Computed values

Q: What does HISS give for Cu2InGaTe4 [I-4]?
A: The calculated band gap is 1.5 eV.
In experiments on Cu2InGaTe4 (alloy, I-42d), the band gap is 1.27 eV (film, optical absorption).

Q: What does rev-vdW-DF2 give for AgAlSTe [I2_12_12_1] (in the unit cell of AgGaSTe)?
A: The calculated band gap is 0.9 eV.

Q: What does r2SCAN+rVV10+SOC give for AlMoRh2 [P4/mmm]?
A: The calculated band gap is 0.0 eV.

Task: estimate the r2SCAN meta-GGA result for SrZn3S4 [P4/mmm] (remark: doubtful: the gap is so narrow that the bands may be crossed or inverted).
Answer: calculated band gap 0.1 eV

Task: estimate the PBEsol+DMFT result for ordered Ba0.5Ca0.5Mo2O4 [Amm2] (uniaxially strained by +1.2% along [001]).
Answer: calculated band gap 0.0 eV

Q: What does HSE06 hybrid DFT give for Al2Se4Te [I4/m] (+1% (001) biaxial strain)?
A: The calculated band gap is 2.2 eV.

Q: What does PBE0-1/3 give for pseudocubic P4Si3 [P-43m] ((110) in-plane biaxial strain of +1.5%, no out-of-plane cell relaxation)?
A: The calculated band gap is 2.2 eV.

Task: estimate the HSE06 hybrid DFT result for CaIrSn [P4/nmm] (P = 6 GPa).
Answer: calculated band gap 0.0 eV

Q: What does r2SCAN-L give for CdMgSSe2Zn [Cc] (uniaxially strained by +1.5% along [010])?
A: The calculated band gap is 1.9 eV.

Q: What does DFT (PBEsol) give for Ga2In [C2/m]?
A: The calculated band gap is 0.0 eV.

Q: What does HSE06 hybrid DFT give for H4Li2Mg [I4/mmm]?
A: The calculated band gap is 3.3 eV.

Task: estimate the HSE06 hybrid DFT result for InGaN2 [R3m] (+2% biaxial strain in the (0001) plane).
Answer: calculated band gap 1.2 eV
As measured, In0.5Ga0.5N (alloy, wurtzite, P63mc) has a band gap of 1.75 eV (film, 295 K, optical absorption).

Task: estimate the HISS result for Al3As4B2N [R3m] (in the unit cell of Ga3B2NAs4) (remark: doubtful).
Answer: calculated band gap 0.5 eV

Q: What does HSE12s give for Ag3Mg2Sr [P6/mmm]?
A: The calculated band gap is 0.0 eV.

Q: What does r2SCAN meta-GGA give for N3Nb2Ti [P6_3mc]?
A: The calculated band gap is 0.0 eV.

Q: What does TPSSh give for GaAlAs2 [P21/m]?
A: The calculated band gap is 0.8 eV.

Q: What does HSE06 hybrid DFT give for AuGeSb [P3m1]?
A: The calculated band gap is 0.0 eV.

Q: What does HSE06 hybrid DFT give for Pb2SnSTe2 [P3m1] (+1.6% biaxial strain in the (0001) plane)?
A: The calculated band gap is 0.7 eV.

Q: What does DFT (PBEsol) give for fcc iridium [Fm-3m] (uniaxial strain ∥ [111]: -2.25%, transverse dimensions constant)?
A: The calculated band gap is 0.0 eV.
Experimentally, unstrained Ir (Fm-3m) has a band gap of 0 eV (a metal, no gap).

Task: estimate the HSE06 hybrid DFT result for Ag2As4Ba3Cd2 [P-3m1].
Answer: calculated band gap 0.3 eV

Task: estimate the HSEsol result for PdPtS2 [Pmmm].
Answer: calculated band gap 0.9 eV

Q: What does HISS give for ordered Mn3In0.5Ga0.5C [Fm-3m] (uniaxially strained by +1% along [001])?
A: The calculated band gap is 0.0 eV.

Task: estimate the HSE06 hybrid DFT result for Sc2HfNbGe2 [P-4m2] (on the lattice of Sc2TiNbGe2).
Answer: calculated band gap 0.0 eV

Q: What does HSE12s give for AlO4Ru [P2_1/c] (remark: doubtful)?
A: The calculated band gap is 1.2 eV.